First-principles data

crystal	symmetry	system	lab value	method	remark	result
tetradymite-type Bi2Se2Te	-	germanium replacing bismuth, 1 out of 14	undoped Bi2Se2Te (alloy, R-3m): band gap 0.25 eV (ARPES at 10-80 K)	HSE03	-	computed largest gap near EF 0.622 eV; computed E_LUMO − E_HOMO 0.000 eV; total spin moment ms of the cell 1 μ_B; maximum site-projected spin moment 0.070 μ_B
Sb4SSe3Te2	P1, No. 1	neutral selenium antisite on the tellurium site (site 2 of 2), cell size N_atoms = 30	-	PBE0@PBE	-	computed largest gap near EF 1.056 eV; computed E_LUMO − E_HOMO 1.056 eV
zinc indium aluminum oxide (Zn2InAl3O8)	P1, No. 1	fluorine replacing oxygen (site 1 of 8), 1 out of 16	-	DFT (PBEsol)	-	computed largest gap near EF 1.765 eV; computed E_LUMO − E_HOMO 0.000 eV
SnSi3Ge4	P-43m, No. 215	gallium replacing silicon, 1 out of 12	-	mBJ	-	computed largest gap near EF 0.724 eV; computed E_LUMO − E_HOMO 0.000 eV
aluminum tantalum niobium oxide (Al2TaNbO8)	Pnc2, No. 30	tungsten replacing tantalum, 1 out of 4	-	PBE0	-	computed largest gap near EF 2.707 eV; computed E_LUMO − E_HOMO 2.070 eV; total spin moment ms of the cell 1 μ_B
NaH2N	Fddd, No. 70	-	-	HSEsol	-	computed largest gap near EF 3.151 eV; computed E_LUMO − E_HOMO 3.151 eV
AlGaPSb	I212121, No. 24	-	-	DFT-LDA	-	computed largest gap near EF 0.326 eV; computed E_LUMO − E_HOMO 0.326 eV
cadmium magnesium zinc sulfide (CdMgZn2S4)	P3m1, No. 156	neutral zinc vacancy (site 1 of 2), cell size N_atoms = 32	-	DFT-LDA	doubtful: the moment doesn't fit the electron count, so bands are partly filled on this k-mesh	computed largest gap near EF 1.758 eV; computed E_LUMO − E_HOMO 0.000 eV
yttrium scandium indium nitride (YSc2In2N5)	R-3m, No. 166	aluminum replacing indium, 1 out of 6	-	DFT (PBE)	-	computed largest gap near EF 1.270 eV; computed E_LUMO − E_HOMO 1.270 eV
magnesium zinc telluride (MgZn4Te5)	Cm, No. 8	-	-	HSE06@PBE	-	computed largest gap near EF 2.113 eV; computed E_LUMO − E_HOMO 2.113 eV
rhombohedral NbNaO3	R3c, No. 161	nitrogen replacing oxygen, x_N = 16.7%	undoped NbNaO3 (orthorhombic perovskite, Pbcm): band gap 3.45 eV	DFT (PBEsol)	-	computed largest gap near EF 0.972 eV; computed E_LUMO − E_HOMO 0.000 eV
anatase HfO2	-	-	HfO2 (monoclinic, P21/c): band gap 5.7 eV	HSE06@PBE	-	computed largest gap near EF 6.284 eV; computed E_LUMO − E_HOMO 6.284 eV
spinel Ga2ZnO4	-	neutral oxygen vacancy, cell size N_atoms = 28	-	HSE06@PBE	-	computed largest gap near EF 2.070 eV; computed E_LUMO − E_HOMO 2.070 eV
Mo2S2SeTe	P3m1, No. 156	-	-	HSE06 hybrid DFT	-	computed largest gap near EF 0.750 eV; computed E_LUMO − E_HOMO 0.750 eV
HfZrGe2O8	C2	-	-	HSE06@PBE	-	computed largest gap near EF 6.091 eV; computed E_LUMO − E_HOMO 6.091 eV
WMoSeTe3	Cm	-	-	PBE0	-	computed largest gap near EF 1.831 eV; computed E_LUMO − E_HOMO 1.831 eV
SnSi4C5	I-4, No. 82	-	-	PBE0@PBE	-	computed largest gap near EF 3.123 eV; computed E_LUMO − E_HOMO 3.123 eV
MgHgSe2	P3m1	neutral Mg interstitial, 36-atom cell	-	HSE06@PBE	-	computed largest gap near EF 1.103 eV; computed E_LUMO − E_HOMO 1.103 eV
YGe2SbTe5	P3m1, No. 156	neutral tellurium vacancy (next to 3 Ge and 3 Sb), cell size N_atoms = 36	-	rev-vdW-DF2	-	computed largest gap near EF 0.292 eV; computed E_LUMO − E_HOMO 0.213 eV
copper oxide (Cu2O)	Pn-3m, No. 224	neutral oxygen vacancy, cell size N_atoms = 24	undoped Cu2O (cuprite, Pn-3m): band gap 2.17 eV (single crystal, 1.2 K, optical absorption)	HSE06 hybrid DFT	-	computed largest gap near EF 2.244 eV; computed E_LUMO − E_HOMO 2.244 eV
scandium aluminum nitride (Sc3AlN4)	R-3m, No. 166	-	-	mBJ	-	computed largest gap near EF 1.207 eV; computed E_LUMO − E_HOMO 1.207 eV
BaSb2O6	P-31m	-	-	HSE06@PBE	-	computed largest gap near EF 4.748 eV; computed E_LUMO − E_HOMO 4.748 eV
indium scandium sulfide (InScS3)	P63/mmc, No. 194	neutral scandium vacancy, cell size N_atoms = 30	-	DFT (PBE)	-	computed largest gap near EF 0.707 eV; computed E_LUMO − E_HOMO 0.000 eV
SnGeO2	P4/nmm, No. 129	neutral germanium antisite on the tin site, cell size N_atoms = 32	-	DFT-LDA	-	computed largest gap near EF 0.646 eV; computed E_LUMO − E_HOMO 0.646 eV
lithium cadmium zinc phosphide (Li2CdZnP2)	R3m, No. 160	bismuth replacing cadmium, x_Bi = 25%	-	PW91	-	computed largest gap near EF 0.289 eV; computed E_LUMO − E_HOMO 0.000 eV
Ga4As3P	P-43m, No. 215	-	Ga4As3P (alloy, F-43m): band gap 1.72 eV (film, photoluminescence)	DFT-LDA	-	computed largest gap near EF 0.742 eV; computed E_LUMO − E_HOMO 0.742 eV
lead aluminum niobium oxide (Pb2AlNbO6)	P4/mmm, No. 123	fluorine replacing oxygen (next to 2 Al), x_F = 16.7%	-	WC	-	computed largest gap near EF 1.782 eV; computed E_LUMO − E_HOMO 0.000 eV
GaInSSe	P-6m2, No. 187	-	-	HSEsol	-	computed largest gap near EF 1.178 eV; computed E_LUMO − E_HOMO 1.178 eV
magnesium zinc oxide (Mg3ZnO4)	R-3m, No. 166	-	-	r²SCANh	-	computed largest gap near EF 5.005 eV; computed E_LUMO − E_HOMO 5.005 eV
Cd4SeTe3	R3m	P substituting for Se, 1 in 4	-	PBE+D3(BJ)	-	computed largest gap near EF 0.557 eV; computed E_LUMO − E_HOMO 0.000 eV
yttrium zirconium oxide (Y2Zr2O7)	Fd-3m, No. 227	-	-	r2SCAN meta-GGA	-	computed largest gap near EF 3.403 eV; computed E_LUMO − E_HOMO 3.403 eV
magnesium zinc oxide (MgZnO2)	P4/mmm, No. 123	neutral oxygen vacancy (next to 4 Mg and 2 Zn), cell size N_atoms = 32	Mg0.5Zn0.5O (alloy): band gap 4.5 eV (film, metastable solid solution)	r2SCAN meta-GGA	-	computed largest gap near EF 2.071 eV; computed E_LUMO − E_HOMO 2.071 eV